First-principles data

When a neutral In(Te) center (next to 2 In, 1 La and 3 Sr) in Sr2LaInTe4 (No. 10) (periodic cell with 32 atoms) is calculated with HSE06 hybrid DFT, the calculated energy separation between the highest filled and lowest empty states is 0.000 eV.
We ran r2SCAN+SOC on a neutral Pd-on-Mg antisite in MgTi2Pd9 (P4/mmm) (48-atom cell, from the pure elements) (remark: doubtful: it includes the strain energy of another functional's geometry) and found that its formation energy E_f is 1.9 eV.
We ran r2SCAN meta-GGA on N substituting for B (next to 1 B and 2 C) in YB2C (Pbam) (1 in 16) and found that its a-axis lattice constant is 6.692 Å, its b-axis length is 6.766 Å, its c lattice constant is 3.771 Å, its average distance from the impurity site to the 3 nearest atoms is 1.610 Å and its relative variation of the volume per atom is -0.803 %.
We ran r2SCAN meta-GGA on Cd4ZnTe5 (No. 82) and found that its harmonic average of the effective mass of holes over crystal directions is 0.212 m_e.
When the (010) surface of Fr2Na3Br5 (No. 12) (9.3 Å slab) is calculated with r2SCAN meta-GGA, the ionization potential (IP) is 6.1 eV.
When Sr4Cu4Si7Ge (Cm) is calculated with HSE06 hybrid DFT, the average DOS within approximately ±0.4 eV of the Fermi level is 0.272 states/eV per atom.
When AcZnPO (No. 129) is calculated with r2SCAN meta-GGA, the enthalpy of formation is -2.1 eV atom⁻¹.
When the (110) surface of Ti2TaGe (P4/mmm) (11.7 Å film) is calculated with r2SCAN+SOC, the calculated bandgap is 0.0 eV.
When Sc5Au4In (No. 123) is calculated with r2SCAN meta-GGA, the enthalpy of formation is -0.8 eV atom⁻¹.
When SnSSe (alloy, P-3m1) is measured, the band gap is 1.59 eV (nanostructure, diffuse reflectance). We ran HISS on a two-dimensional structure of SnSSe (No. 15) (3L) and found that its calculated bandgap is 2.1 eV.
We ran DFT-LDA on a Sn(Cu) center in AgCu2PS4 (No. 31) (1/8 substitution) (remark: doubtful) and found that its total spin moment ms of the cell is 0.000 Bohr magnetons and its highest spin moment of any atom is 0.000 Bohr magnetons.
When a sheet of Bi2Se2Te (R3m) (3 layers) is calculated with DFT-LDA (remark: doubtful), the ionization potential (IP) is 4.7 eV.
We ran r2SCAN+rVV10 on a Cr(V) center in Nb2V2C3 (No. 12) (16.7% Cr substitution) and found that its average DOS within approximately ±0.4 eV of the Fermi level is 0.481 states/eV per atom.
When SnGe2Si5 (No. 121) is calculated with TASK, the strong-absorption onset (α = 10 μm⁻¹) is 2.671 eV, the reflectivity at 589 nm is 34.91 %, the 589 nm refractive index is 3.888, the imaginary part of the refractive index at 589 nm is 0.033, the 193 nm refractive index is 1.140 and the imaginary part of the refractive index at 193 nm is 2.819.
When the (010) surface of lithium metatantalate (No. 63) (15.1 Å slab) is calculated with DFT-LDA, the work function φ is 5.7 eV.
When a neutral V(Mg) center in MgY2GeO6 (No. 148) (40 atoms per supercell, pure elements as reference) is calculated with DFT-LDA (remark: doubtful: it includes the strain energy of another functional's geometry), the formation energy E_f is 9.0 eV.